wurtzite-stannite copper cadmium germanium sulfide (space group Pmn2₁) by RPBE => enthalpy of formation -0.4 eV per atom
schreibersite (triiron phosphide) by GGA-PBEsol => second-order elastic constant C33 356 GPa, second-order elastic constant C44 102 GPa, second-order elastic constant C66 108 GPa
CsCl-type TmCd (space group Pm-3m) by LAK => polycrystalline shear modulus G 32.1 GPa, Young's modulus of a randomly oriented polycrystal 81.9 GPa, Poisson's ratio of a randomly oriented polycrystal 0.276, second-order elastic constant C11 82.6 GPa, second-order elastic constant C12 50.1 GPa, second-order elastic constant C13 50.1 GPa
UB₄ (uranium tetraboride) (space group P4/mbm) by MS2 => lattice parameter a 6.979 angstrom, cell parameter along the c axis 3.939 angstrom; vs lab value: a = 7.07, c = 3.97 Å (tetragonal)
C1b MnNiSb by r²SCAN+rVV10 => cell volume per atom 17 Å3/atom; vs lab value: volume 17.23 Å³/atom (diffraction)
Gd(NO₃)(OH)₂ (space group P2₁) by BEEF-vdW => enthalpy of formation -1.5 eV per atom
rock-salt rubidium fluoride (space group Fm-3m) by HSEsol => TD 231 K; vs lab value: Debye temperature 228 K
Ba2NiWO6 (space group Fm-3m) by optB88-vdW (remark: in its own antiferromagnetic order) => net spin moment 0.0 μB/atom
zinc-blende beryllium telluride by rev-vdW-DF2 => calculated smallest direct band-gap energy Eg,dir 3.64 eV; vs lab value: smallest direct gap 4.1 eV (298 K)
TlCuSe₂ (space group I-42d) by r²SCAN => enthalpy of formation -0.3 eV per atom; vs lab value: formation enthalpy -97.91 kJ/mol, or -0.2537 eV/atom (298 K, EMF)
CeCu₂Si₂ (space group I4/mmm) by revTPSS => polycrystalline shear modulus G 83.5 GPa, Young's modulus of a randomly oriented polycrystal 207 GPa, Poisson's ratio of a randomly oriented polycrystal 0.238, second-order elastic constant C11 237 GPa, second-order elastic constant C12 58.7 GPa, second-order elastic constant C13 95.8 GPa
spinel zinc ferrite (space group Fd-3m) by vdW-DF2 (remark: in its own antiferromagnetic order) => net spin moment 0.0 μB/atom
C40 tantalum disilicide by r²SCAN => cell volume per atom 14 Å3/atom; vs lab value: volume 14.47 Å³/atom (diffraction)
B1 strontium sulfide, structure relaxed with r2SCAN+rVV10 by RPA => enthalpy of formation -2.5 eV per atom; vs lab value: formation enthalpy -472.4 kJ/mol (298 K)
NaTl-type LiIn by r²SCAN+D4 => vL 3.65 km s⁻¹, transverse acoustic velocity 2.01 km s⁻¹, TD 235 K
AuTeI (space group P21/c) by optB88-vdW => calculated Eg 0.8 eV; vs lab value: optical gap 0.9 eV (approximate value, spectral reflectance)